Computed values

Formula  Symmetry  Theory  Result  lab value
Pd2HfIn  Fm-3m  HSE06  unit-cell parameter a 6.554 Å  a = 6.53 Å (L2_1 Heusler, polycrystal, powder XRD)
D022 tantalum trialuminide  -  r²SCAN+D3  unit-cell parameter a 3.817 Å; c lattice constant 8.460 Å  a = 3.84, c = 8.56 Å (DO22)
Fe4O5  Cmcm  HSE06  unit-cell parameter a 2.865 Å; lattice parameter b 9.880 Å; c lattice constant 12.580 Å  a = 2.896, b = 9.822, c = 12.581 Å (diffraction, on the paper's own axes)
CeCoIn5  P4/mmm  optB88-vdW  unit-cell parameter a 4.633 Å; c lattice constant 7.568 Å  a = 4.613, c = 7.551 Å (time-of-flight neutron powder diffraction)
orthorhombic palladium diselenide  -  r²SCAN  unit-cell parameter a 5.770 Å; lattice parameter b 5.911 Å; c lattice constant 8.130 Å  a = 5.72, b = 5.8, c = 7.67 Å (diffraction, on the paper's own axes)
cesium bismuth bromide  P-3m1  r²SCAN+D3  unit-cell parameter a 7.939 Å; c lattice constant 9.844 Å  a = 7.98, c = 9.87 Å (powder X-ray diffraction)
2-manganese tetraphosphide  P-1  LDA  unit-cell parameter a 5.031 Å; lattice parameter b 5.734 Å; c lattice constant 5.772 Å; unit cell angle ∠(b, c) 107.38 deg; angle between the a and c axes 115.88 deg; lattice angle γ 93.91 deg  a = 5.861, b = 5.104, c = 5.836 Å (diffraction, on the paper's own axes)
LiZnN  F-43m  optB86b-vdW  unit-cell parameter a 4.887 Å  a = 4.877 Å (fluorite type)
fluorite-type LaH2  Fm-3m  vdW-DF-cx  unit-cell parameter a 5.609 Å  a = 5.67 Å (β (fluorite), 300 K)
tetragonal silver gallium sulfide  -  vdW-DF-cx  unit-cell parameter a 5.706 Å; c lattice constant 10.442 Å  a = 5.757 Å
Rh2Si  Pnma  revTPSS  unit-cell parameter a 5.332 Å; lattice parameter b 3.926 Å; c lattice constant 7.414 Å  a = 5.41, b = 3.93, c = 7.38 Å (X-ray diffraction, on the paper's own axes)
Co2VGa  Fm-3m  r²SCANh  unit-cell parameter a 5.725 Å  a = 5.782 Å (diffraction)
K4Ge(P2S6)2  C2/c  r²SCAN+D4  unit-cell parameter a 12.087 Å; lattice parameter b 7.813 Å; c lattice constant 23.236 Å; angle between the a and c axes 100.06 deg  -
Ba6SbB3S12  P2_1/c  AM05  unit-cell parameter a 12.859 Å; lattice parameter b 21.016 Å; c lattice constant 8.391 Å; angle between the a and c axes 101.78 deg  -
δ-NaAsSe2  -  revTPSS  unit-cell parameter a 5.838 Å; lattice parameter b 24.448 Å; c lattice constant 11.991 Å  a = 5.83, b = 24.27, c = 11.82 Å (diffraction, on the paper's own axes)
delta-Y2S3  P21/m  r²SCAN0  unit-cell parameter a 10.186 Å; lattice parameter b 4.030 Å; c lattice constant 17.602 Å; angle between the a and c axes 98.65 deg  -
chalcopyrite ZnGeAs2  I-42d  PBE+D3  unit-cell parameter a 5.671 Å; c lattice constant 11.208 Å  a = 5.67, c = 11.15 Å
Ba4Ga4SnSe12  P-42_1c  BEEF-vdW  unit-cell parameter a 14.012 Å; c lattice constant 6.605 Å  a = 13.607, c = 6.51 Å (153 K, diffraction)
pyrite-type silicon diarsenide  -  LAK  unit-cell parameter a 6.113 Å  a = 6.023 Å (diffraction)
La3CuGeSe7  P6_3  r²SCANh  unit-cell parameter a 10.772 Å; c lattice constant 6.180 Å  a = 10.62 Å (hexagonal)
L21 Ru2TiSi  -  r²SCANh  unit-cell parameter a 5.941 Å  a = 5.96 Å (L2_1, powder, XRD Rietveld refinement)
lithium trivanadate  P2_1/m  B3LYP  unit-cell parameter a 6.867 Å; lattice parameter b 3.560 Å; c lattice constant 11.893 Å; angle between the a and c axes 104.95 deg  -
rock-salt LaTe  Fm-3m  r²SCAN+D3  unit-cell parameter a 6.457 Å  a = 6.41 Å (rock-salt)